Computed values

TlGa3AlAs5 (R3m) by PET-MAD-S 1.6+D3(BJ) (machine-learned potential) => volume 23.9 Å³/atom
rock-salt PbSe (Fm-3m) by DFT-r2SCAN => volume 29.5 Å³/atom; vs observed: volume = 28.67 Å³/atom (298 K, diffraction)
TiSiO4 (F-43m) by DFT-r2SCAN => volume 20.5 Å³/atom
Cu by revPBE => volume 12.3 Å³/atom; vs observed: volume = 11.58 Å³/atom (diffraction)
HfN (P63/mmc) by DFT-PBE => volume 11.7 Å³/atom; vs observed: HfN (Fm-3m): volume = 11.53 Å³/atom (diffraction)
PbZnSSe (P3m1) by PBE+D3(BJ) => volume 25.2 Å³/atom
zinc-blende GaN (F-43m), at p = 4.5 GPa by DFT-PBE => volume 11.5 Å³/atom; vs observed: GaN (P63mc) at ambient pressure: volume = 11.52 Å³/atom (diffraction)
Al3SbPAs (P3m1) by PET-OMAD-S (machine-learned potential) => volume 23.9 Å³/atom
WS3 (P4/nmm), at p = 3 GPa by PBE+D3(BJ) => volume 25.9 Å³/atom
Mg4SnZnO6 (P2/m), at p = 2 GPa by SevenNet-l3i5 (machine-learned potential) => volume 10.8 Å³/atom
ordered NiSi0.25Ge0.75 (Pm) by DFT-PBEsol => volume 12.8 Å³/atom
Sc5InN6 (P2/m), -1% uniaxial strain along [010] by DFT-PBE => volume 11.7 Å³/atom